Computed values

GeSe [P3m1, No. 156] | r2SCAN+rVV10 | cell parameter a 3.656 angstrom | c 4.547 angstrom | crystal density 4.781 g/cm³ | nearest-neighbor distance averaged over all atoms 2.549 angstrom | average distance from Se to its 3 nearest neighbors 2.549 angstrom; vs experimental value: GeSe (Pnma): density 5.6 g/cm³
Ti$_3$WRu$_4$ [R$\bar{3}$m, No. 166] | r2SCAN | cell parameter a 4.345 angstrom | c 21.31 angstrom | crystal density 10.46 g/cm³ | nearest-neighbor distance averaged over all atoms 2.653 angstrom | minimum distance between any two atoms 2.647 angstrom
La$_2$CuGa$_4$Al$_3$ [C222, No. 21], In replacing Al (5-fold site), 1 in 9 | r2SCAN | cell parameter a 6.159 angstrom | cell parameter along the b axis 6.161 angstrom | c 10.64 angstrom | average of the 5 shortest interatomic distances from the doping site 2.706 angstrom | per-atom volume change ΔV/V$_0$ 1.381 %
InGa$_4$N$_5$ [Cm, No. 8] | r2SCAN | cell parameter a 10.78 angstrom | cell parameter along the b axis 3.241 angstrom | c 7.972 angstrom
Sr2Ir4ZnSn3 [P-4m2] | r2SCAN | cell parameter a 4.430 angstrom | c 10.91 angstrom
Ca$_5$As$_3$ [P6$_3$/mcm, No. 193], Na replacing Ca (14-fold site), 1 in 20 | r2SCAN | cell parameter a 8.548 angstrom | c 6.692 angstrom | average of the 14 shortest interatomic distances from the doping site 3.342 angstrom | per-atom volume change ΔV/V$_0$ -0.478 %
Mg$_{15}$AgSi$_8$ [Cm, No. 8] | r2SCAN | cell parameter a 13.98 angstrom | cell parameter along the b axis 8.294 angstrom | c 10.61 angstrom
Be$_{12}$Mo [I4/mmm, No. 139] | r2SCAN | cell parameter a 7.208 angstrom | c 4.199 angstrom; vs experimental value: a = 7.251 Å
Sn$_2$BN [P2$_1$/m, No. 11] | PBEsol | cell parameter a 3.334 angstrom | cell parameter along the b axis 3.176 angstrom | c 11.95 angstrom | crystal density 6.953 g/cm³ | nearest-neighbor distance averaged over all atoms 2.128 angstrom | average distance from Sn to its 5 nearest neighbors 2.562 angstrom
MgGa$_2$SnAs$_4$ [I$\bar{4}$2m, No. 121], Al replacing Ga, 1 in 8 | r2SCAN | cell parameter a 5.849 angstrom | c 11.74 angstrom | average of the 4 shortest interatomic distances from the doping site 2.476 angstrom | per-atom volume change ΔV/V$_0$ -0.034 %
Fe$_4$GaAl$_3$ [Pmmm, No. 47], Zn replacing Fe (next to 6 Al and 2 Ga), 6.25% Zn | PBEsol | cell parameter a 2.856 angstrom | cell parameter along the b axis 4.039 angstrom | c 8.089 angstrom | average of the 8 shortest interatomic distances from the doping site 2.570 angstrom | per-atom volume change ΔV/V$_0$ 1.114 %
Mg$_4$Pt$_2$GaGe [P$\bar{6}$m2, No. 187] | r2SCAN | cell parameter a 4.368 angstrom | c 8.543 angstrom | crystal density 7.407 g/cm³ | nearest-neighbor distance averaged over all atoms 2.666 angstrom | minimum distance between any two atoms 2.522 angstrom
CaMg$_2$MnSe$_4$ [Fmmm, No. 69], P replacing Se (next to 1 Ca, 4 Mg and 1 Mn), 1 in 16 | r2SCAN | cell parameter a 7.958 angstrom | cell parameter along the b axis 7.963 angstrom | c 10.97 angstrom | average of the 6 shortest interatomic distances from the doping site 2.689 angstrom | per-atom volume change ΔV/V$_0$ -0.808 %
Cd4Hg4S5Te3 [Pm] | r2SCAN | cell parameter a 7.526 angstrom | cell parameter along the b axis 4.347 angstrom | c 14.47 angstrom
Nb$_3$In [Pm$\bar{3}$n, No. 223] | r2SCAN | cell parameter a 5.306 angstrom; vs experimental value: a = 5.303 Å (A15, high-pressure phase)
Mg$_3$BN$_3$ [P6$_3$/mmc, No. 194] | HSE06 | cell parameter a 3.533 angstrom | c 16.02 angstrom; vs experimental value: a = 3.545, c = 16.035 Å (diffraction)